First-principles data

crystal; symmetry; system; theory; remark; result; experiment
scheelite-type PbWO4; I41/a; -; PET-OMat-S (machine-learned potential); -; bulk modulus B0 66 GPa; bulk modulus 67 GPa
Zr3Ir2Cu; Cmmm; -; r2SCAN; -; maximum first-shell Cu–neighbour separation r_max 2.836 angstrom; -
Ti-Mo compound TiMo7; Cmmm; -; EAM (force field); -; "G_Hill 107.4 GPa; Hill-averaged Young's modulus 279.4 GPa; Hill-averaged Poisson ratio 0.301; longitudinal wave velocity of the polycrystalline aggregate 6.319 km s⁻¹; transverse sound velocity vt of the polycrystalline aggregate 3.374 km s⁻¹; θD from elastic constants 446.9 K"; -
tantalum cobalt silicide (TaCo4Si5); P4/mmm; keeping the TaCo4Al5 lattice; r2SCAN; -; "near-Fermi-level density of states (DOS, window half-width ≈ 0.2 eV) 0.386 states/eV per atom; spin polarisation in the vicinity of the Fermi level -15.02 %; G_Hill 31.85 GPa; Hill-averaged Young's modulus 89.26 GPa; second-order elastic constant C11 242.0 GPa; second-order elastic constant C12 70.69 GPa"; -
Ca-Cr-In compound CaCr2In4; I4/mmm; -; PET-OMat-S (machine-learned potential); not the ground state; volume 20.8 A^3/atom; -
MoHf2Se2Te4; P3m1; -; PBEsol+DMFT; -; "max. long-lived d moment (PM state) 0.204 Bohr magnetons; largest instantaneous d-electron local moment 1.849 Bohr magnetons; mass enhancement factor 1.096"; -
mercury(II) telluride; Pnma; -; LDA; -; volume 30.7 A^3/atom; HgTe (F-43m): volume 33.50 Å³/atom (diffraction)
La2PdZnAs2O2; P-4m2; -; MACE-MPA-0 (machine-learned potential); without LO-TO splitting; highest phonon wavenumber at q = 0 (without LO–TO splitting) 398 cm^-1; -
Ir-Cu-Al compound IrCu2Al4; Cmmm; at a pressure of 6 GPa; v2-sregTM; -; calculated band gap 0.00 eV; -
lead selenide (Pb2Se3); R-3c; +1% (0001) biaxial strain, out-of-plane dimension fixed; vdW-DF; -; near-Fermi-level density of states (DOS, window half-width ≈ 0.2 eV) 0.928 states/eV per atom; -
ordered Ga0.5Al1.5BN3; P3m1; at a pressure of 10 GPa; PBEsol; doubtful; electron effective mass m* 0.60 mₑ; -
Mo3TiS4Se4; P3m1; -; r2SCAN+D3(BJ); -; formation energy -0.99 eV atom⁻¹; -